Calculated properties

Crystal & Symmetry & System & Theory & Remark & Result & experimental value \\
\hline
Hf2Ni2GaBi & P-4m2 & - & PBEsol & - & E_f -0.5 eV per atom & - \\
rhombohedral Ag₃InSnBi & R3 & - & PBEsol & - & density of states N(E) averaged over approximately EF ± 0.2 eV 0.362 states/eV per atom & - \\
RbAuF6 & R-3 & +1% biaxial strain in the (0001) plane, other dimensions held & SevenNet-0 (machine-learned potential) & - & E_strained − E_unstrained 0.323 meV/atom; average in-plane stress (σxx + σyy)/2 (tensile > 0) 0.274 GPa & - \\
TaRu3 & Pmm2 & on the lattice of CrRu3 & r2SCAN & - & density of states N(E) averaged over approximately EF ± 0.2 eV 0.923 states/eV per atom; ⟨vF⟩ 4.155 10⁵ m/s & - \\
cubic AuCu & Pm3̄m & biaxially strained by +2.4% in the (001) plane & LDA & - & density of states N(E) averaged over approximately EF ± 0.2 eV 0.310 states/eV per atom; ⟨vF⟩ 10.43 10⁵ m/s & - \\
trigonal CoCu & P3̄m1 & under 5 GPa pressure & MVS & - & density of states N(E) averaged over approximately EF ± 0.2 eV 0.619 states/eV per atom; spin polarization ratio near the Fermi energy -58.33 %; largest local magnetic moment (spin contribution) 1.835 μB & - \\
cuprite (cuprous oxide) & - & - & HSE06 & - & calculated band gap Eg 2.0 eV & band gap = 2.15 eV (cuprite, time-resolved two-photon photoemission) \\
orthorhombic BaPbSn₂O₆ & Amm2 & - & SevenNet-l3i5 (machine-learned potential) & - & bulk modulus B 123 GPa & - \\
orthorhombic Ti₃Co₅Al₄ & Pmm2 & biaxially strained by +3% in the (010) plane & r2SCAN & doubtful & magnetic moment 0.2 μB/atom & - \\
triclinic C₄H₂₄Cl₂N₈NiO₈Te₄ & P1̄ & - & LDA & - & largest local magnetic moment (spin contribution) 0.584 μB & - \\
tetragonal BaSr₂CaMg₄Co₄Sn₈ & I4/mmm & - & MACE-MPA-0 (machine-learned potential) & - & E_f -0.2 eV per atom & - \\
trigonal TaSn₃S₈ & P3̄m1 & biaxially strained by -0.5% in the (0001) plane & r2SCAN+D3(BJ) & - & calculated band gap Eg 0.0 eV & - \\
orthorhombic Ti₇W₅ & Cmmm & biaxially strained by -1.5% in the (001) plane & r2SCAN & - & distance from titanium to the furthest atom in its first coordination sphere 3.434 Å; out-of-plane strain normal to (001) 1.464 % & - \\
tetragonal LaPtSn₂Si & I4mm & - & AM05 & - & E_f -0.7 eV per atom & - \\
trigonal W₂CrSe₄Te₂ & P3m1 & under 2 GPa pressure & evGW0@r2SCAN & - & calculated band gap Eg 0.7 eV & - \\
tetragonal Fe₄IrGa₅ & P4/mmm & - & rSCAN & - & density of states N(E) averaged over approximately EF ± 0.2 eV 0.793 states/eV per atom; spin polarization ratio near the Fermi energy -59.51 %; largest local magnetic moment (spin contribution) 2.175 μB & - \\